First-principles data

Q: What does r2SCAN+rVV10 give for triclinic C₂₄H₂₀BrNO₃ (space group P1, no. 1)?
A: The effective mass of electrons at an angle of 12° to the normal of the ab plane is 2.5 m_0, the electron effective mass m_e* at 11° from a is 5.5 m_0 and the m_e* at 11° from the (010) plane normal is 23 m_0.

Q: What does r2SCAN+U+rVV10 shifted to the HSE06 gap give for monoclinic TlMnInI₄ (space group P2₁/m, no. 11)?
A: The n (E ∥ b, λ = 589 nm) is 2.36, the n(589 nm) for E ⊥ bc is 2.45 and the index of refraction for c-polarized light (589 nm) is 2.53.

Task: estimate the r2SCAN result for orthorhombic Ba₃Pt₂Cu (space group Pnma, no. 62).
Answer: Cu-site V_zz 6.55 ×10²¹ V/m², copper electric field gradient (EFG) asymmetry parameter 0.13, magnitude of C_Q(Cu) 34.8 MHz and Cu NQR frequency ν_NQR (highest line) 17.5 MHz

Q: What does r2SCAN+rVV10 shifted to the HSE06 gap give for rhombohedral Rb₄CePu₃S₈ (space group R3̄m, no. 166)?
A: The ordinary refractive index at 589 nm is 2.35 and the index of refraction for c-polarized light (589 nm) is 2.04.

Q: What does r2SCAN+rVV10 give for triclinic C₁₂H₁₇Cl₂NO₄ (space group P1̄, no. 2)?
A: The enthalpy of formation is -0.3 eV/atom.

Q: What does r2SCAN give for NaCr2AmO8 (space group I-4m2)?
A: The shear modulus is 29.4 GPa, the elastic modulus is 78.0 GPa, the Poisson's ratio is 0.33, the theoretical density is 5.01 g/cc, the bulk modulus −V(∂P/∂V) is 73.2 GPa and the universal anisotropy index A^U is 4.2.

Task: estimate the r2SCAN result for orthorhombic RbKCdPb (space group Ama2, no. 40).
Answer: average net Bader charge per Rb atom 0.69 e, average net Bader charge per K atom 0.73 e, average net Bader charge per Cd atom -0.28 e and average net Bader charge per Pb atom -1.14 e

Q: What does r2SCAN with spin–orbit coupling give for cubic magnesium dodecaboride (space group Fm3̄m, no. 225)?
A: The valence-band spin splitting is 0.00 meV, the coefficient α of the SOC-induced valence-band spin splitting is 0.00 eV Å, the CB spin splitting is 0.00 meV and the spin-splitting coefficient α_CB is 0.00 eV Å.

Task: estimate the HSE06 result for orthorhombic CsMnInF₆ (space group Imma, no. 74).
Answer: calculated minimum vertical gap between the valence and conduction bands 3.56 eV

Task: estimate the r2SCAN+rVV10 result for triclinic CsAgBr₆ (space group P1̄, no. 2).
Answer: mean atomic volume 32 Å^3/atom

Task: estimate the r2SCAN result for orthorhombic V₁₂RuGe₃ (space group Pmmm, no. 47).
Answer: unscreened free-carrier plasma energy ħω_p 2.29 eV, smallest principal Drude plasma energy ħω_p 2.11 eV, lowest plasmon excitation energy 20.51 eV, plasmonic quality factor −ε_1/ε_2 at 633 nm 0.19, α_s (opaque sample) 35 % and VLT (10 nm film) 15 %

Q: What does r2SCAN give for rhombohedral scandium trialuminide (space group R3̄m, no. 166)?
A: The K_0 is 91 GPa.
Experiment gives ScAl3 (L12 ordered cubic, Pm-3m) a bulk modulus of 91.5 GPa (298 K).

Task: estimate the r2SCAN result for La2Rh2Pd (space group Immm).
Answer: number of electrons in occupied 5d states per La atom 2.1, occupied La 5d band centre relative to E_F -2.45 eV, number of electrons in occupied 4f states per La atom 0.2, occupied La 4f band centre relative to E_F -1.93 eV, number of electrons in occupied 4d states per Rh atom 8.3 and occupied Rh 4d band centre relative to E_F -2.21 eV

Task: estimate the r2SCAN+rVV10 result for monoclinic C₁₀H₈Br₂Cl₂CuN₂ (space group P2₁/c, no. 14).
Answer: E_above_hull 289 meV/atom, crystal binding energy relative to isolated atoms 4.70 eV/atom and theoretical density 2.33 g/cc

Task: estimate the r2SCAN result for tetragonal Ti₂Rh₂Au (space group P4/mbm, no. 127).
Answer: mean atomic volume 16 Å^3/atom

Task: estimate the r2SCAN+rVV10 result for C8H12N2O3 (space group P-1).
Answer: distance between the nearest hydrogen and oxygen atoms 0.98 Å, distance between the nearest hydrogen and nitrogen atoms 1.02 Å, distance between the nearest carbon and hydrogen atoms 1.08 Å, distance between the nearest carbon and oxygen atoms 1.23 Å, distance between the nearest oxygen and nitrogen atoms 1.31 Å and distance between the nearest carbon and nitrogen atoms 1.37 Å

Q: What does r2SCAN+rVV10 give for triclinic C₉H₁₀N₄O (space group P1̄, no. 2)?
A: The slope of E_g versus pressure is -59.1 meV/GPa, the calculated band gap volume deformation potential is 0.62 eV, the calculated direct band gap deformation potential ∂E_g,dir/∂ln V is 0.53 eV and the bulk modulus −V(∂P/∂V) is 10.5 GPa.

Q: What does r2SCAN give for hexagonal Zr₄BiAsP₂ (space group P6̄m2, no. 187)?
A: The K_0 is 123 GPa.

Q: What does r2SCAN with spin–orbit coupling give for triclinic C₉H₉FN₂O (space group P1̄, no. 2)?
A: The valence-band spin splitting is 0.00 meV, the coefficient α of the SOC-induced valence-band spin splitting is 0.00 eV Å, the CB spin splitting is 0.00 meV and the spin-splitting coefficient α_CB is 0.00 eV Å.

Task: estimate the r2SCAN result for monoclinic Zr₃Pt₂Ga₄ (space group C2/m, no. 12).
Answer: interband imaginary permittivity ε″ at 0.5 eV 37, interband imaginary permittivity ε″ at 0.75 eV 37, interband imaginary permittivity ε″ at 1 eV 36, interband imaginary permittivity ε″ at 1.25 eV 31, interband imaginary permittivity ε″ at 1.5 eV 30 and interband imaginary permittivity ε″ at 2 eV 19

Task: estimate the r2SCAN result for tetragonal Ni₂RuZnC (space group P4/mmm, no. 123).
Answer: number of electrons in occupied 3d states per Ni atom 8.8, occupied Ni 3d band centre relative to E_F -1.99 eV, number of electrons in occupied 4d states per Ru atom 7.3, occupied Ru 4d band centre relative to E_F -2.72 eV, number of electrons in occupied 3d states per Zn atom 10 and occupied Zn 3d band centre relative to E_F -7.01 eV

Q: What does r2SCAN give for CrRh2Pd (space group P4/mmm)?
A: The Re(ε) at 633 nm is -19 and the imaginary dielectric function ε_2(633 nm) is 29.

Q: What does r2SCAN give for monoclinic LaYFe₂Ge₄ (space group Pm, no. 6)?
A: The number of electrons in occupied 3d states per Fe atom is 6.9, the occupied Fe 3d band centre relative to E_F is -2.25 eV, the number of electrons in occupied 4s states per Ge atom is 1.4, the occupied Ge 4s band centre relative to E_F is -9.01 eV, the number of electrons in occupied 4p states per Ge atom is 2.9 and the occupied Ge 4p band centre relative to E_F is -3.24 eV.

Q: What does r2SCAN give for tetragonal Rh₂MnAl (space group P4/mmm, no. 123)?
A: The calculated band gap is 0.0 eV.